Simulation summary

crystal, space group, system, method, remark, result, experiment
CoSb3 skutterudite, -, "(100) surface plane, nonmagnetic calculation", r2SCAN, may be polar, surface energy γ 0.9 J/m2, -
V2SnO7, Pa-3, -, r²SCAN+rVV10, -, shear modulus of elasticity 29 GPa; Young's modulus E 75 GPa, -
Be2MgAs2, P-3m1, -, DD-r²SCANH with spin-orbit coupling, -, calculated bandgap energy 1.2 eV, -
SnIn4S8, R3m, -, r²SCAN+rVV10, -, density ρ 4.55 g/cm³; energy relative to competing phases 17 meV atom⁻¹; cohesive energy of the solid 3.65 eV atom⁻¹, -
ScHf4N5, R-3m, dilute Cu solute, r2SCAN, -, solution energy of Cu 1.09 eV; ΔH_sol(Cu) at saturation 1.09 eV; volume change per Cu solute atom -0.8 Å^3; solution enthalpy difference (at saturation minus from the element) 0.00 eV, -
NiPbSr3O6, R-3c, -, r2SCAN, the magnetic order is undecided, total magnetic moment per atom 0.2 μ_B/atom, -
InAg3Sr4, Pmm2, -, r2SCAN, -, total magnetic moment per atom 0.0 μ_B/atom, -
wurtzite-derived Zn2PN3, -, -, QSGW with the vertex, -, QP energy gap at the vertex-corrected QSGW level 4.88 eV; lowest direct QP bandgap (QSGW incl. vertex correction) 5.71 eV, "optical gap = 3.7 eV (at an unstated temperature, by diffuse reflectance spectroscopy, on a powder)"
kesterite SnBeCu2S4, -, (101) surface plane, r2SCAN, -, surface energy γ 0.5 J/m2, -
CaAc2S4, I-42d, -, r2SCAN, -, total magnetic moment per atom 0.0 μ_B/atom, -
Ni4MgO8, R-3m, (0001) surface plane, r²SCAN+U, -, E_vac − E_VBM 4.0 eV, -
Sr3Ir2O9, R-3c, -, HSE06, -, calculated bandgap energy 2.3 eV, -
B2 LaMg, Pm-3m, -, r2SCAN, -, formation enthalpy -0.1 eV atom⁻¹, "formation enthalpy = -5.7 kcal/mol, or -0.124 eV/atom (298 K)"
AlHg2AgS4, I-42m, -, r2SCAN, -, ion-clamped dielectric constant (r²SCAN) 6.94, -
Ga2Y4O9, P2_1/c, (20-1) surface plane, r2SCAN, -, adsorption energy of the undissociated H2 molecule with the r²SCAN meta-GGA -0.24 eV, -
Ca16Cr15SeO48, P-1, -, r²SCAN+U, the magnetic order is undecided, total magnetic moment per atom 0.1 μ_B/atom, -